DFT results

With BEEF-vdW, we obtain for Y<sub>4</sub>TiN<sub>5</sub> (I4/m, #87) an atomic volume of 14 Å³ per atom.
Calculations on A-lanthanum(III) oxide ([1-100], [0001] shear strain component = +4.5%) with TASK (remark: doubtful) yield a directional harmonic mean hole mass ⟨1/m<sub>h</sub>*⟩⁻¹ of 1.621 m_0.
Calculations on NiAs-type scandium monotelluride (under biaxial strain of -1.5% in the (10-10) plane) with LDA yield a D(E) averaged from about 0.2 eV below to about 0.2 eV above E<sub>F</sub> of 0.774 states/eV per atom, a strain-induced change in total energy of 4.642 meV per atom and an avg. in-plane stress (+ = tension) of -2.005 GPa.
With PET-OMat-S (machine-learned potential), we obtain for Ba<sub>2</sub>Os<sub>3</sub>O<sub>8</sub> (C2/m, #12) a G<sub>Hill</sub> of 31.84 GPa, an aggregate Young's modulus Y (VRH) of 86.66 GPa, a Poisson's ratio (Voigt–Reuss–Hill average) of 0.361, a longitudinal sound velocity v<sub>l</sub> (polycrystalline) of 4.291 km s⁻¹, a polycrystalline transverse sound velocity of 2.002 km s⁻¹ and a θ<sub>D</sub>^el of 268.3 K.
With BEEF-vdW, we obtain for CrAu<sub>5</sub> (C2/m, #12) a magnetization M of 0.0 μB per atom.
Calculations on Co<sub>2</sub>IrNi<sub>3</sub>Ga<sub>2</sub> (P-4m2, #115) (under biaxial strain of -0.75% in the (001) plane) with GGA-PBEsol yield a D(E) averaged from about 0.2 eV below to about 0.2 eV above E<sub>F</sub> of 0.795 states/eV per atom, a spin polarization ratio near the Fermi energy of -39.32 %, a largest atomic spin magnetic moment of 1.435 Bohr magnetons, a strain-induced change in total energy of 0.796 meV per atom and an avg. in-plane stress (+ = tension) of -1.715 GPa.
With LDA, we obtain for Pb<sub>3</sub>AsClBr<sub>2</sub> (P4/mmm, #123) (remark: doubtful: differences from other cells or methods may come from unequal k-meshes, smearings or other settings) a B<sub>0</sub> of 45 GPa.
Calculations on NaBaZnBi (F-43m, #216) with TASK yield a CBM effective mass of 0.21 m_0.
With r²SCANh, we obtain for Mg<sub>2</sub>HfZrN<sub>4</sub> (P2/m, #10) (under biaxial strain of -2% in the (001) plane) a calculated E<sub>gap</sub> of 2.0 eV.
With MACE-MPA-0 (machine-learned potential), we obtain for In<sub>2</sub>Ga<sub>3</sub>P<sub>5</sub> (Imm2, #44) (biaxially strained by +1.6% in the (100) plane, cell otherwise fixed) a strain-induced change in total energy of 6.442 meV per atom and an avg. in-plane stress (+ = tension) of 2.684 GPa.
Calculations on Hf<sub>2</sub>NbS<sub>5</sub>Te (P3m1, #156) with rVV10 yield a softest optical mode frequency at q = 0 (negative if unstable) of 19.33 cm^-1.
Calculations on KBiSe<sub>2</sub> (P4/mbm, #127) (at the lattice parameters of KAuSe<sub>2</sub>) with LAK yield a D(E) averaged from about 0.2 eV below to about 0.2 eV above E<sub>F</sub> of 0.522 states/eV per atom.
With TPSSh, we obtain for Cs₂NaRhF₆ (Fm-3m) a calculated E<sub>g</sub>^dir of 3.557 eV.
With HSE, we obtain for BaCuSb (P6<sub>3</sub>/mmc, #194) (under biaxial strain of +1% in the (10-10) plane) (remark: doubtful: the gap is so narrow that the bands may be crossed or inverted) a calculated E<sub>g</sub>^dir of 0.552 eV.
With r²SCAN, we obtain for Zr2GaB (R-3m) (-0.5% biaxial strain in the (11-20) plane) an atomic volume of 18 Å³ per atom.
Calculations on CaSe<sub>2</sub> (C2/c, #15) with B3PW91 yield a calculated E<sub>g</sub>^dir of 1.779 eV.
Calculations on Ga3AlP2SbAs (P1) (at 1 GPa) with GGA-PBEsol yield an atomic volume of 22 Å³ per atom.
Calculations on scheelite-type yttrium vanadate (I4<sub>1</sub>/a, #88) with HSE yield a calculated E<sub>gap</sub> of 4.5 eV. Experimentally, YVO4 (zircon, I41/amd) has a band gap of 3.8 eV (single crystal, optical absorption and reflectance).
With vdW-DF3-opt2, we obtain for Cr<sub>2</sub>Ga (I4/mcm, #140) an atomic volume of 13 Å³ per atom.
With HSE, we obtain for Sr2Sb2O7 (C2/m) an E<sub>f</sub> of -2.0 eV/atom.
With GGA-PBEsol, we obtain for Lu (P63/mmc) (+0.75% uniaxial strain along [11-20]) a softest optical mode frequency at q = 0 (negative if unstable) of 72.90 cm^-1.
Calculations on C<sub>6</sub>F<sub>4</sub>I<sub>2</sub> (P2<sub>1</sub>/c, #14) (under biaxial strain of -2% in the (001) plane) with vdW-DF3-opt2 yield a calculated E<sub>g</sub>^dir of 2.777 eV.
With r²SCAN, we obtain for Cd<sub>5</sub>Zn<sub>2</sub>Se<sub>2</sub>Te<sub>5</sub> (R3m, #160) (uniaxial strain ∥ [0001]: +1.6%) an atomic volume of 32 Å³ per atom.
With r²SCAN, we obtain for UCo<sub>6</sub>Ge<sub>6</sub> (P6/mmm, #191) (uniaxial strain ∥ [11-20]: +1.6%) a D(E) averaged from about 0.4 eV below to about 0.4 eV above E<sub>F</sub> of 0.850 states/eV per atom, a spin polarization ratio near the Fermi energy of -12.64 % and a largest atomic spin magnetic moment of 1.663 Bohr magnetons.